First-principles data

formula & space group & system & functional & V/N [A^3/atom] & expt. \\
\hline
rutile GeO2 & P42/mnm, #136 & - & HSE06 hybrid DFT & 9.3 & volume 9.23 Å³/atom (diffraction) \\
Ge1 Ni2 Zn2 & P-3m1, #164 & - & MACE-MPA-0 (machine-learned potential) & 14.0 & - \\
Be1 Cd2 S1 Se2 & Imm2, #44 & - & PET-OMat-S (machine-learned potential) & 24.0 & - \\
ZrTiCo4 & F-43m & - & PET-OMat-S (machine-learned potential) & 13.0 & - \\
Au1 La1 Ni2 Y1 & Amm2, #38 & SL with (m, n) = (3, 3) & r2SCAN meta-GGA & 20.2 & - \\
Co2 Ge1 Sn1 Zn2 & Amm2, #38 & SL with (m, n) = (1, 1) & MACE-MPA-0 (machine-learned potential) & 16.0 & - \\
CoIrPt2Cu2 & Cm & 2 + 2 superlattice & DFT (PBEsol) & 13.1 & - \\
NbSeS & P3m1 & 4 + 4 superlattice & r2SCAN+D3(BJ) & 20.7 & - \\